Computed values

MnTe [Cmcm], +4.5% biaxial strain in the (001) plane
functional: CHGNet 0.3.0 (machine-learned potential)
remark: doubtful
strain-induced change in total energy: 24.15 meV per atom
half-trace of the in-plane stress tensor (compression negative): 3.441 GPa

Cd2SeSO8 [Pm], +1% biaxial strain in the (001) plane
functional: PBE
longest center-to-vertex distance in the O coordination polyhedron: 1.692 angstrom
ε_⊥ (normal to the (001) plane): -0.946 %

rutile F2Mn [P42/mnm, tetragonal]
functional: r2SCAN
volume per atom: 13.0 Å^3/atom
lab value: volume 13.11 Å³/atom (diffraction)

CaHg2P2 [I4/mmm, tetragonal], constrained to the CaHg2As2 lattice
functional: PBE+D3(BJ)
calculated E_g: 0.00 eV

ordered Sn2.5Ge0.5C2 [R3m, rhombohedral]
functional: vdW-DF-C09
remark: doubtful: it includes the strain energy of another functional's geometry
heat of formation: 0.80 eV atom⁻¹

orthorhombic LaO4Ta
functional: PBE
volume per atom: 14.1 Å^3/atom
lab value: volume 13.63 Å³/atom (diffraction)

As2Se3, 2D slab
functional: r2SCAN
valence band maximum below the vacuum level: 5.37 eV

Fe2MnNi9 [P-3m1, trigonal], biaxially strained by +0.75% in the (0001) plane
functional: PBEsol
D(E) averaged from about 0.4 eV below to about 0.4 eV above E_F: 0.845 states/eV per atom
spin polarization P close to the Fermi level: -35.56 %
max. atomic spin moment m_s: 3.194 Bohr magnetons
strain-induced change in total energy: 1.730 meV per atom
half-trace of the in-plane stress tensor (compression negative): 3.317 GPa

F4MnNi [Cmmm, orthorhombic], biaxially strained by -2% in the (001) plane
functional: PBEsol
max. atomic spin moment m_s: 4.410 Bohr magnetons
strain-induced change in total energy: 4.953 meV per atom
half-trace of the in-plane stress tensor (compression negative): -2.955 GPa

Sc3YB2N6 [Cm], -1% biaxial strain in the (100) plane
functional: PBEsol
volume per atom: 14.3 Å^3/atom

GeHfO8TiZr [I-4, tetragonal], under biaxial strain of +2.4% in the (001) plane, other dimensions fixed
functional: PBEsol
directionally averaged hole effective mass (harmonic mean): 2.315 m_0
strain-induced change in total energy: 19.85 meV per atom
half-trace of the in-plane stress tensor (compression negative): 12.60 GPa

TaWSSe3 [P3m1]
functional: PBE+D3(BJ)
unit-cell edge length a: 3.319 angstrom
cell length c: 12.55 angstrom
D_calc: 8.793 g/cc
mean nearest-neighbor separation: 2.524 angstrom

α-PbO2-type O2Sn
functional: PBEsol
volume per atom: 11.9 Å^3/atom
lab value: O2Sn (P42/mnm): volume 11.92 Å³/atom (diffraction)

AlGaIn2O6 [Cm, monoclinic]
functional: LDA
remark: doubtful: it includes the strain energy of another functional's geometry
heat of formation: -2.13 eV atom⁻¹

Ba2O6PbSn [P4/mmm, tetragonal], pressurized to 4 GPa
functional: PBEsol
remark: doubtful
D(E) averaged from about 0.2 eV below to about 0.2 eV above E_F: 0.031 states/eV per atom

KBaI3 [R-3]
functional: HSE06@PBE
calculated smallest direct gap: 5.019 eV

GeSi11 [Pmm2, orthorhombic]
functional: PBEsol
heat of formation: 0.01 eV atom⁻¹

anatase O2Ti, under uniaxial strain of +1% in the [001] direction
functional: LDA
unit-cell edge length a: 3.737 angstrom
cell length c: 9.561 angstrom
D_calc: 3.974 g/cc
mean nearest-neighbor separation: 1.913 angstrom
min. Ti–1NN distance: 1.913 angstrom
longest center-to-vertex distance in the Ti coordination polyhedron: 1.977 angstrom
lab value: unstrained O2Ti (I41/amd): a = 3.785, c = 9.494 Å (powder XRD); unstrained O2Ti (anatase, I41/amd): density 3.9 g/cm³

ordered W0.5Mo0.5S2, 2D slab, isotropic in-plane strain of +0.5%
functional: PBE
strain-induced change in total energy: 0.599 meV per atom
average in-plane stress σ_2D (+ tensile, − compressive): 0.818 N/m

α-O8V2Zn3, biaxially strained by +1.6% in the (100) plane
functional: SevenNet-0+D3(BJ) (machine-learned potential)
volume per atom: 11.6 Å^3/atom

MoN2V [P4/mmm, tetragonal], pressurized to 9 GPa
functional: PBEsol
D(E) averaged from about 0.2 eV below to about 0.2 eV above E_F: 0.776 states/eV per atom
spin polarization P close to the Fermi level: 13.00 %

CaCdLi4Si2 [R-3m, rhombohedral]
functional: PBE
D(E) averaged from about 0.2 eV below to about 0.2 eV above E_F: 0.210 states/eV per atom

SSeW [P-3m1, trigonal], 14% unlike-species pairs, P-3m1 ordering
functional: GLLB-SC
calculated E_g: 0.46 eV
lab value: SSeW (P3m1): optical gap 1.84 eV (film, 1 layer, photoluminescence band centre)

Ga3GdO6 [Cm, monoclinic]
functional: PBEsol
heat of formation: -2.28 eV atom⁻¹